First-principles data

Within MGGAC, TaPdTe4 (space group Cm) ((100) in-plane biaxial strain of +0.5%) is found to have a calculated band gap of 0.0 eV. B5AlN4As2 (space group R3) was studied in r2SCAN0, where its calculated band gap equals 3.7 eV. WTa2S2Te4 (space group P3m1) was studied in rMGGAC, where its calculated band gap equals 0.0 eV. Within GGA-PBEsol, InGa4P3Sb2 (space group Imm2) (using the InGa4As3Sb2 cell parameters) is found to have a calculated band gap of 0.0 eV. V2Zr2S5Se3 (space group Pm) was studied in HSE06+D3(BJ), where its calculated band gap equals 0.0 eV. Within HSE06, GeSe (space group P63/mmc) (+1.2% biaxial strain in the (10-10) plane) is found to have a calculated band gap of 0.0 eV. Experiment gives unstrained GeSe (orthorhombic, Pnma) a band gap of 1.16 eV. orthorhombic SnSe (space group Pnma) (-1.5% uniaxial deformation along [001]) was studied in r2SCANh, where its calculated band gap equals 1.3 eV. In the lab, unstrained SnSe (Pnma) shows a band gap of 0.9 eV (approximate). Within rVV10, C18H16O4S2 (space group P2_1/c) (P = 4 GPa) (remark: doubtful: the cell isn't fully relaxed) is found to have a calculated band gap of 2.5 eV. CaFeOS (space group Cmc21) was studied in HSE06, where its calculated band gap equals 2.6 eV. As measured, CaFeOS (polar hexagonal layered, CaZnOS type, P63mc) has a band gap of 1.43 eV (powder, diffuse reflectance UV-visible spectroscopy). Within HSE06, PtTl2F6 (space group P-3m1) (-1.5% uniaxial strain along [1-100]) is found to have a calculated band gap of 3.8 eV. Mg6Ag2Ga (space group P-3m1) was studied in HSE06, where its calculated band gap equals 0.0 eV. Sn2TiS3Te3 (space group P3m1) was studied in HSE06, where its calculated band gap equals 0.0 eV. TaCo3Si5 (space group I-4m2) was studied in HSE06, where its calculated band gap equals 0.0 eV. Within GGA-PBEsol, Rh3Co13 (space group Cmm2) is found to have a calculated band gap of 0.0 eV. Ag2InSbSe4 (space group C2) was studied in TASK, where its calculated band gap equals 1.3 eV. Within HSE06, Zr2ZnAl (space group P4/mmm) is found to have a calculated band gap of 0.0 eV. Mg3WPt12 (space group P4/mmm) was studied in PBEsol+SOC, where its calculated band gap equals 0.0 eV. C6H2B2Cl2O4 (space group P-1) (at 4 GPa) was studied in HSE06+D3(BJ), where its calculated band gap equals 4.0 eV. Ga2Al5Sb7 (space group R3m) ((0001) in-plane biaxial strain of +1%) was studied in HSE06, where its calculated band gap equals 1.1 eV. Within HSE06+D3(BJ), P (space group Pm-3m) (P = 5 GPa) is found to have a calculated band gap of 0.0 eV. Experimentally, P (black phosphorus (orthorhombic), Cmce) at ambient pressure has a band gap of 0.33 eV (4.4 K, scanning tunneling spectroscopy). Cu2NiSn (space group P4/nmm) (using the Ag2NiSn cell parameters) was studied in HSE06 (remark: doubtful: it relaxed to a cell whose proportions differ from the given one's by over 8%), where its calculated band gap equals 0.0 eV. Within HSE06, Zn2Cd3S3Te2 (space group R3m) is found to have a calculated band gap of 0.7 eV. V2TaGe6 (space group C222) was studied in MS0, where its calculated band gap equals 0.0 eV. Within HSE06, Ti2CrMo (space group P4/mmm) (on the lattice of V2CrMo) is found to have a calculated band gap of 0.0 eV.